Simulation summary

We ran r2SCAN meta-GGA on a (100)-oriented Hg2ZnO3 surface (Cmc2_1) (10.5 Å film) and found that its mean nearest-neighbour (NN) spacing is 2.004 Å, its slab thickness d between the centres of the outermost atoms is 8.469 Å and its minimum distance between any two atoms is 1.909 Å.
When a (11-20)-oriented UCuGe surface (P-6m2) (8.2 Å film) is calculated with DFT (PBEsol), the magnetic moment per atom is 0.91 Bohr magnetons per atom.
When a (11-20)-oriented BaNi2Ge surface (R-3m) (8.2 Å film) is calculated with DFT (PBEsol), the surface energy σ is 1.09 J m-2.
When neutral interstitial In in ordered Hf4.5Ti0.5In (P4/mmm) (24-atom cell) is calculated with HISS, the density of states within about 0.4 eV of the Fermi energy is 0.649 states/eV per atom.
When a (001)-cut slab of NdTe (about 10 Å thick, with Y for the outermost Nd) is calculated with DFT (PBEsol), the calculated band gap is 0.00 eV.
When a (100)-oriented LaCu2P2 surface (I4/mmm) (3.9 Å film) is calculated with DFT (PBEsol), the density of states within about 0.2 eV of the Fermi energy is 0.353 states/eV per atom.
When a neutral O interstitial in HfTi2In (P4/mmm) (32-atom cell, from the pure elements) is calculated with OFR2 (remark: doubtful: it includes the strain energy of another functional's geometry), the formation energy is -5.37 eV.
When L12 Ni3Fe (Pm-3m) is calculated with SevenNet-l3i5 (machine-learned potential), the V/N is 11.1 Å^3/atom. As measured, Ni3Fe (Pm-3m) has a volume of 11.14 Å³/atom (diffraction).
When a (101) film of LaY2Sc2 (about 12 Å thick (on the ordered crystal's own axes), with Lu for the outermost Sc) is calculated with DFT (PBEsol), the mean nearest-neighbour (NN) spacing is 3.178 Å, the height difference Δz between the highest and lowest atoms is 10.61 Å and the nearest-neighbour distance from a substitution site to the rest of the slab is 3.167 Å.
We ran BEEF-vdW on Sr2Pd3ZnAlGa3 (Cm) (remark: doubtful: it includes the strain energy of another functional's geometry) and found that its formation energy from the elements is -0.59 eV/atom.
When Te substituting for N in Al6C3N2 (R-3m) (1 in 8) is calculated with r2SCAN meta-GGA (remark: doubtful), the total magnetic moment per cell is 0.125 Bohr magnetons and the highest spin moment of any atom is 0.005 Bohr magnetons.
When Ba2GeBi2 (C2/m) is calculated with PET-OMAD-S+D3(BJ) (machine-learned potential), the minimum optical phonon frequency ω_min at the Γ point (imaginary modes negative) is 26.19 cm^-1.
When a (010)-oriented Hf2NiGeSi surface (C2/m) (5.8 Å film) is calculated with DFT (PBEsol), the surface energy σ is 2.47 J m-2.
We ran MACE-MPA-0+D3(BJ) (machine-learned potential) on a neutral Zn-on-Hg antisite (site 2 of 4) in MgHg4Zn3S8 (P3m1) (48-atom cell, from the pure elements) and found that its formation energy is -1.43 eV.
When a (101)-oriented AuGaSe2 surface (I-42m) (5.1 Å film) is calculated with HSE06 hybrid DFT, the calculated minimum direct band gap is 2.767 eV.
When Se-site S in Ga2SiSe (I-42d) (1 in 16) is calculated with HSE06 hybrid DFT, the calculated widest gap in the density of states around EF is 1.797 eV and the calculated HOMO-LUMO gap is 1.797 eV.